Computed values

chalcostibite copper antimony disulfide (Pnma) by PBE → computed largest gap near EF 0.783 eV, computed E_LUMO − E_HOMO 0.783 eV; vs expt.: band gap 1.5 eV (approximate)
M'-YTaO4 (P2/c), N substituting for O (4-fold site), 1 in 16 by HSE06@PBE → computed largest gap near EF 2.838 eV, computed E_LUMO − E_HOMO 2.248 eV, total magnetic moment per cell 1 μB, maximum local spin moment 0.223 μB; vs expt.: YTaO4 (P2/c): optical gap 5.1 eV (at an unstated temperature, from absorption and luminescence, on a powder)
ordered ZnGe0.5Si0.5N2 (Pc), neutral germanium-on-zinc antisite defect (GeZn) (site 1 of 2), 32-atom simulation cell by mBJ → computed largest gap near EF 1.935 eV, computed E_LUMO − E_HOMO 1.846 eV
zincblende gallium(III) phosphide (F-43m), cadmium at the gallium position (CdGa), 1-in-16 replacement by revPBE+D3(BJ) → computed largest gap near EF 1.615 eV, computed E_LUMO − E_HOMO 0.000 eV; vs expt.: undoped GaP (F-43m): band gap 2.2 eV
Ga5AlP5As (Pm), Pb substituting for Ga (site 2 of 5), 10% Pb by LAK → computed largest gap near EF 0.985 eV, computed E_LUMO − E_HOMO 0.000 eV
orthorhombic magnesium silicon nitride, boron at the silicon position (BSi), dopant: B, 25% by rSCAN → computed largest gap near EF 4.169 eV, computed E_LUMO − E_HOMO 0.000 eV; vs expt.: undoped MgSiN2 (wurtzite-type superstructure, orthorhombic, Pna21): band gap 5.6 eV (powder, X-ray absorption and emission spectroscopy)
theta-aluminum oxide, nitrogen at the oxygen position (NO) (site 2 of 3), dopant: N, 5.56% by LDA → computed largest gap near EF 3.130 eV, computed E_LUMO − E_HOMO 1.071 eV; vs expt.: undoped Al2O3 (θ, C2/m): band gap 7.4 eV
ordered GaSe0.75S0.25, germanium at the gallium position (GeGa) (site 4 of 4) in a sheet, 1-in-16 replacement by PBEsol → computed largest gap near EF 1.689 eV, computed E_LUMO − E_HOMO 0.000 eV
NaLiNb2Br12 (Pc) by HSEsol → computed largest gap near EF 2.323 eV, computed E_LUMO − E_HOMO 2.323 eV
MoSSe (P-6m2), neutral selenium vacancy (VSe), 24-atom simulation cell by HSE06 → computed largest gap near EF 0.757 eV, computed E_LUMO − E_HOMO 0.757 eV; vs expt.: MoSSe (P3m1): optical gap 1.78 eV (film, 1 layer, 0 K, photoluminescence of the neutral exciton)
ordered Mg0.25Zn0.75Te (P-43m) by HSE06 → computed largest gap near EF 2.129 eV, computed E_LUMO − E_HOMO 2.129 eV; vs expt.: Mg0.25Zn0.75Te (alloy, F-43m): band gap 2.4 eV (UV-vis-NIR transmittance)
diamond cubic Si (Fd-3m) by LDA → computed largest gap near EF 0.482 eV, computed E_LUMO − E_HOMO 0.482 eV; vs expt.: band gap 1.12 eV (diamond structure)
ZnMnS2 (Cm), neutral zinc-on-manganese antisite defect (ZnMn), 32-atom simulation cell by AM05 → computed largest gap near EF 1.171 eV, computed E_LUMO − E_HOMO 1.171 eV
Cs2PdBr4 (cesium tetrabromopalladate(II)) (P4/mmm), selenium at the bromine position (SeBr), 1-in-16 replacement by HSE06@PBE (remark: doubtful) → computed largest gap near EF 1.385 eV
In2Sc5YN8 (R3m), carbon at the nitrogen position (CN) (site 7 of 8), 1-in-24 replacement by optB88-vdW → computed largest gap near EF 0.532 eV, computed E_LUMO − E_HOMO 0.000 eV
ordered In0.25Ga0.75Se0.75S0.25 (P3m1), neutral interstitial indium (In_{i}), 32-atom simulation cell by PBE+D3(BJ) → computed largest gap near EF 0.828 eV, computed E_LUMO − E_HOMO 0.000 eV
KMgP (P4/nmm), neutral K vacancy, 24-atom cell by r2SCAN (remark: doubtful) → computed largest gap near EF 2.421 eV
ordered In0.5Ga0.5AlO3 (R3) by HSE06@PBE → computed largest gap near EF 4.613 eV, computed E_LUMO − E_HOMO 4.613 eV
Be3BaO4 (P-62c) by r2SCAN → computed largest gap near EF 4.745 eV, computed E_LUMO − E_HOMO 4.745 eV
AlSc5N6 (P2/m), zirconium at the scandium position (ZrSc) (site 2 of 3), 1-in-10 replacement by LAK → computed largest gap near EF 0.648 eV, computed E_LUMO − E_HOMO 0.000 eV
TiSrLiH6 (F-43m) by HSE03 (remark: doubtful) → computed largest gap near EF 1.860 eV
ScInN2 (R-3m), neutral In vacancy, 28-atom cell by PBE → computed largest gap near EF 2.031 eV, computed E_LUMO − E_HOMO 0.000 eV
chalcopyrite cadmium germanium phosphide (I-42d) by HSE06@PBE → computed largest gap near EF 1.553 eV, computed E_LUMO − E_HOMO 1.553 eV; vs expt.: band gap 1.8 eV (0 K)
Al2SbAs (P-4m2) by HSE06@PBE → computed largest gap near EF 1.295 eV, computed E_LUMO − E_HOMO 1.295 eV
rocksalt lithium fluoride, zinc at the lithium position (ZnLi), 1-in-27 replacement by PBE0+D3(BJ) → computed largest gap near EF 6.822 eV, computed E_LUMO − E_HOMO 2.376 eV, total magnetic moment per cell 1 μB, maximum local spin moment 0.233 μB; vs expt.: undoped LiF (Fm-3m): band gap 14.2 eV (bulk)
Al2GaP2As (P3m1), lead at the aluminum position (PbAl) (next to 3 As and 1 P), 1-in-8 replacement by PBE → computed largest gap near EF 0.546 eV, computed E_LUMO − E_HOMO 0.000 eV
ordered ZnSe0.5Te0.5 (P3m1) by PBE+D3 → computed largest gap near EF 0.564 eV, computed E_LUMO − E_HOMO 0.564 eV; vs expt.: ZnSe0.5Te0.5 (alloy, F-43m): band gap 2.3 eV
InGaZnO4 (IGZO) (R3m), aluminum at the indium position (AlIn), 1-in-4 replacement by HSE06@PBE → computed largest gap near EF 3.221 eV, computed E_LUMO − E_HOMO 3.221 eV; vs expt.: undoped InGaZnO4 (phase not stated): band gap 3.4 eV
In8O11N (P1), dopants far apart by r²SCAN+rVV10 (remark: doubtful: the cells may differ in a second way, such as a distortion that only some of them made, so their differences needn't come from the stated change) → computed largest gap near EF 0.802 eV, computed E_LUMO − E_HOMO 0.802 eV
WMoS4 (R3m) by HSE06@PBE → computed largest gap near EF 1.320 eV, computed E_LUMO − E_HOMO 1.320 eV; vs expt.: Mo0.5W0.5S2 (R3m): band gap 2.2 eV (nanostructure, 1 layer, 295 K, scanning tunnelling spectroscopy)
cubic STO (Pm-3m), neutral titanium vacancy (VTi), 35-atom simulation cell by PBEsol → computed largest gap near EF 2.291 eV, computed E_LUMO − E_HOMO 0.000 eV; vs expt.: SrTiO3 (Pm-3m): band gap 3.26 eV (an indirect gap, at a low temperature, by optical absorption, on a single crystal)
spinel CdCr2S4 (Fd-3m) by WC → computed largest gap near EF 0.302 eV, computed E_LUMO − E_HOMO 0.302 eV; vs expt.: optical gap 1.6 eV (spinel, 300 K, approximate)